At the optB88-vdW level, a neutral vacancy on the Al sublattice (V$_{\mathrm{Al}}$) (site 1 of 4) in ZrHfAl$_{4}$C$_{5}$ (R3m) (relative to the pure elements, supercell of 33 atoms) (remark: doubtful: it includes the strain energy of another functional's geometry) shows a defect formation energy of 5.60 eV. According to optB88-vdW, the (1 0 0) face of ZnBaOS (Cmcm) (thickness t = 9.8 Å) (remark: doubtful: it includes the strain energy of another functional's geometry) has a surface energy of 1.08 J/m². At the PET-OMat-S+D3(BJ) (machine-learned potential) level, antifluorite K$_{2}$Se shows a longitudinal speed of sound in a polycrystal of 3.489 km/s, a transverse speed of sound in a polycrystal of 1.660 km/s and an elastic Debye temperature of 167.1 K. According to rSCAN, rock salt LuN has a volume of 13.1 Å³ per atom. In the lab, it shows a volume of 13.53 Å³/atom (diffraction). At the GFN1-xTB (tight binding) level, Ti3VC2N2 (R3m) shows a bulk modulus of 246 GPa. At the PBE+D3 level, neutral interstitial Cu (Cu$_{\mathrm{i}}$) in Ga$_{3}$PAsSb (P3m1) (relative to the pure elements, supercell of 24 atoms) (remark: doubtful: it includes the strain energy of another functional's geometry) shows a defect formation energy of 1.76 eV. According to PET-OMat-S (machine-learned potential), the (0 0 1) face of OsSe$_{2}$ (Pa$\bar{3}$) (thickness t = 11.9 Å) has a surface energy of 1.05 J/m². According to PBEsol, the (110) surface of zinc-blende GaAs (F-43m) (12.2 Å film) (remark: doubtful: it includes the strain energy of another functional's geometry) has a surface energy of 0.72 J/m². Experiment gives the (110) surface of GaAs (F-43m) a surface energy of 0.86 J/m² (zinc-blende, (110) face). At the r2SCAN+rVV10 level, SnSiO4 (Cmmm) shows a volume of 9.8 Å³ per atom. According to PBE, OsMo (P$\bar{6}$m2) has a density of states within about 0.2 eV of the Fermi level of 0.828 states/eV per atom and a mean Fermi velocity of 4.989 10⁵ m/s. At the SCAN level, a neutral vacancy on the W sublattice (V$_{\mathrm{W}}$) (next to 8 Al and 2 Pt) in Al$_{8}$CuPtW$_{2}$ (P4/mmm) (periodic cell with 24 atoms) shows a density of states within about 0.4 eV of the Fermi level of 0.348 states/eV per atom. According to PBE, the (11$\bar{2}$0) face of AlGa$_{4}$Sb$_{5}$ (R3m) (thickness t = 4.4 Å) has a surface energy of 0.38 J/m².